Calculated properties

With DFT (PBEsol), we obtain for As2 K2 S6 Sn1 (P-3) an atomic volume of 25.2 Å³/atom. In experiments on it, the volume is 25.59 Å³/atom (293 K, diffraction).

Calculations on TaGe (tantalum germanide) (F-43m) with r2SCAN meta-GGA yield an atomic volume of 24.6 Å³/atom.

Calculations on KLiH2Te2 (Pm) (+1.6% uniaxial strain along [001]) with optB88-vdW yield an electron effective mass of 0.51 m₀.

Calculations on chalcopyrite zinc tin antimonide (+1.6% uniaxial strain along [001], other dimensions held) with BLYP+D3 yield an elastic strain energy of 1.741 meV per atom and a uniaxial tensile stress (negative in compression) of 1.032 GPa.

Calculations on magnesium sulfate (MgSO4) (Cmcm) with DFT (PBEsol) yield an electron effective mass of 0.50 m₀.

Calculations on Cd2SSe (C2/m) (-1.5% biaxial strain in the (100) plane) with WC yield an atomic volume of 20.6 Å³/atom.

With r2SCAN meta-GGA, we obtain for Bi2RuFeO6 (bismuth ruthenium iron oxide) (R3) (+2.4% biaxial strain in the (0001) plane) (remark: not the ground state) a net magnetic moment μ of 0.49 Bohr magnetons per atom.

With PET-MAD-S 1.6 (machine-learned potential), we obtain for a freestanding sheet of tungsten disulfide (WS2) (-2% biaxial strain in its plane) (remark: without LO-TO splitting) a maximum zone-center phonon frequency (no LO-TO splitting) of 412 cm^-1.

With DFT (PBE), we obtain for B1 In2 Sb3 (P-3m1) an electronic density of states near the Fermi level (within about 0.2 eV) of 0.443 states/eV per atom.

With r2SCAN meta-GGA, we obtain for titanium monosilicide (TiSi) (F-43m) a relative energy vs. the Pnma polymorph of 1364 meV per atom.

Calculations on hcp niobium (P6_3/mmc) with RPBE yield an atomic volume of 18.9 Å³/atom. In experiments on Nb (Im-3m), the volume is 17.98 Å³/atom (diffraction).

With PW91, we obtain for the Hf-Ag-Cd compound Hf2AgCd (P4mm) (+3% biaxial strain in the (001) plane) (remark: doubtful) an electronic density of states near the Fermi level (within about 0.2 eV) of 0.302 states/eV per atom.

Calculations on La5Pb3C (lanthanum lead carbide) (P6_3/mcm) with DFT (PBEsol) (remark: doubtful) yield an electronic density of states near the Fermi level (within about 0.4 eV) of 0.902 states/eV per atom.

Calculations on a freestanding sheet of ordered W0.5Mo0.5S2 (+1% uniaxial strain along a shortest lattice vector) with HSE06@PBE yield an ionization potential of 6.01 eV.

Calculations on lead selenite (PbSeO3) (P2_1/m) with r²SCAN+rVV10 yield an elastic Debye temperature θD of 235.7 K.

With r2SCAN meta-GGA, we obtain for Pb2CuZnO4 (lead copper zinc oxide) (P4/mmm) an electronic density of states near the Fermi level (within about 0.2 eV) of 0.102 states/eV per atom.

Calculations on cubic CuRh2O4 (at 3 GPa) with DFT (PBEsol) yield a lattice parameter a of 8.434 Å, a density of 7.382 g cm⁻³, a mean nearest-neighbour distance of 1.991 Å, a shortest bond length from Cu to its first coordination sphere of 1.978 Å, a first-shell Cu bond distance (max.) of 1.978 Å and a volumetric strain of -1.592 %.

With PET-MAD-S 1.6 (machine-learned potential), we obtain for NiTi (P21/m) a lowest q = 0 optical phonon frequency ν_opt (minus sign if imaginary) of 149.4 cm^-1.

With Stillinger-Weber (force field), we obtain for ordered ZnS0.5Te0.5 (P3m1) a bulk modulus B0 of 98 GPa.

With PW91, we obtain for Pt2CoIrSi8 (platinum cobalt iridium silicide) (R3m) a calculated band gap of 0.00 eV.

Calculations on the Co-Ag-Al compound CoAg2Al (P3m1) (at 5 GPa) with DFT (PBEsol) (remark: doubtful) yield a spin polarisation in the vicinity of the Fermi level of -32.82 % and a highest spin magnetic moment among all atomic sites of 0.998 μB.

Calculations on a sheet of TiSSe (on the lattice of SnSSe) with DFT (PBE) (remark: without LO-TO splitting) yield a maximum zone-center phonon frequency (no LO-TO splitting) of 282 cm^-1.

With DFT (PBE), we obtain for Cd3SeTe2 (I-4m2) (-3.6% uniaxial strain along [100]) an elastic strain energy of 5.702 meV per atom and a uniaxial tensile stress (negative in compression) of -1.480 GPa.

With r2SCAN meta-GGA, we obtain for MoSi2-type Au2Al (I4/mmm) a lowest q = 0 optical phonon frequency ν_opt (minus sign if imaginary) of 86.24 cm^-1.

Calculations on CoNi3Si8 (cobalt nickel silicide) (Pm-3m) (-0.8% biaxial strain in the (110) plane) with DFT (PBEsol) yield an elastic strain energy of 1.713 meV per atom and an average in-plane stress (tensile positive) of -2.649 GPa.

Calculations on Hf2Mo3N5 (R-3m) with PET-OMAD-S (machine-learned potential) yield a bulk modulus B0 of 286 GPa.

Calculations on orthorhombic tridymite (SiO2) (C2221) with non-SCC DFTB (tight binding) yield an atomic volume of 13.9 Å³/atom. Measurements on it find a volume of 15.08 Å³/atom (diffraction).

Calculations on HfMoN2 (hafnium molybdenum nitride) (P-3m1) (P-3m1 order with 8% unlike pairs) with PET-OMat-S (machine-learned potential) yield a Hill shear modulus of 142.3 GPa, a polycrystalline Young's modulus (Hill) of 363.8 GPa, an ω_max(Γ) of the simulation cell of 502.0 cm^-1, a total-energy difference E − E(ordered P3m1) of 1.932 meV per atom, a Poisson's ratio νH in the Hill approximation of 0.278 and a polycrystalline longitudinal sound velocity of 6.391 km s⁻¹.

With PET-OMAD-S+D3(BJ) (machine-learned potential), we obtain for Hg2STe (P-4m2) (+1.5% uniaxial strain along [001], other dimensions held) an elastic strain energy of 1.322 meV per atom and a uniaxial tensile stress (negative in compression) of 0.959 GPa.

With PBE+U, we obtain for Na5Mn6O12 (sodium manganese oxide) (P1) an E_f of -2.01 eV atom⁻¹.

Calculations on ordered Sn0.3Ge0.3Si0.4 (Imm2) with DFT (PBE) yield a lattice parameter a of 4.174 Å, a lattice parameter b of 4.175 Å, a unit-cell edge length c of 29.59 Å, a density of 4.420 g cm⁻³, a mean nearest-neighbour distance of 2.514 Å and a shortest bond length from Sn to its first coordination sphere of 2.598 Å.

With DFT (PBEsol), we obtain for a freestanding sheet of Ta2PdS6 (tantalum palladium sulfide) (+1% biaxial strain in its plane) a mean nearest-neighbour distance of 2.397 Å, a geometric thickness (center to center of the outermost atoms) of 3.611 Å, a shortest bond length from S to its first coordination sphere of 2.330 Å and a first-shell S bond distance (max.) of 2.594 Å.